First-principles data

lithium magnesium arsenide LiMgAs (F-43m, no. 216); PET-OMAD-S (machine-learned potential); νH: 0.229; polycrystalline longitudinal elastic wave velocity vl: 5.648 km/s; speed of sound (shear waves, polycrystal): 3.347 km/s; ΘD (elastic): 410.7 K
sodium hydride NaH (Fm-3m, no. 225), at 6 GPa; DFT (PBEsol); νH: 0.236; polycrystalline longitudinal elastic wave velocity vl: 6.926 km/s; speed of sound (shear waves, polycrystal): 4.070 km/s; ΘD (elastic): 594.8 K
Pd (Fm-3m); PET-OMAD-S (machine-learned potential); νH: 0.425; polycrystalline longitudinal elastic wave velocity vl: 4.526 km/s; speed of sound (shear waves, polycrystal): 1.631 km/s; ΘD (elastic): 226.0 K [experiment: Poisson's ratio = 0.39 (fcc), longitudinal speed of sound = 4372 m/s, or 4.372 km/s (polycrystal, 293 K), transverse speed of sound = 1932 m/s (polycrystal, 293 K), Debye temperature = 275 K (from elastic constants, elastic constants extrapolated to 0 K)]
potassium sulfide K2S (Fm-3m, no. 225), at 8 GPa; DFT (PBEsol); νH: 0.439; polycrystalline longitudinal elastic wave velocity vl: 5.074 km/s; speed of sound (shear waves, polycrystal): 1.674 km/s; ΘD (elastic): 191.9 K
vacancy-ordered double perovskite SnCs2I6; r2SCAN meta-GGA; νH: 0.273; polycrystalline longitudinal elastic wave velocity vl: 1.949 km/s; speed of sound (shear waves, polycrystal): 1.089 km/s; ΘD (elastic): 100.7 K
B1 KF; DFT-LDA; νH: 0.293; polycrystalline longitudinal elastic wave velocity vl: 5.099 km/s; speed of sound (shear waves, polycrystal): 2.757 km/s; ΘD (elastic): 354.3 K [experiment: Poisson's ratio = 0.28, longitudinal speed of sound = 4.641 km/s (298 K), transverse speed of sound = 2.609 km/s (rock salt, 298 K, Hill average of single-crystal constants, ultrasonic pulse), Debye temperature = 336 K (calorimetric, low-temperature limit)]
niningerite (MgS); DFT (PBEsol); νH: 0.216; polycrystalline longitudinal elastic wave velocity vl: 7.504 km/s; speed of sound (shear waves, polycrystal): 4.518 km/s; ΘD (elastic): 574.3 K
zincblende AlP (F-43m, no. 216); DFT (PBEsol); νH: 0.276; polycrystalline longitudinal elastic wave velocity vl: 7.934 km/s; speed of sound (shear waves, polycrystal): 4.414 km/s; ΘD (elastic): 534.9 K [experiment: Debye temperature = 687 K (300 K)]
TiSiC2 (P-4m2, no. 115), +1% biaxial strain in the (110) plane; DFT (PBEsol); νH: 0.365; polycrystalline longitudinal elastic wave velocity vl: 8.536 km/s; speed of sound (shear waves, polycrystal): 3.938 km/s; ΘD (elastic): 582.2 K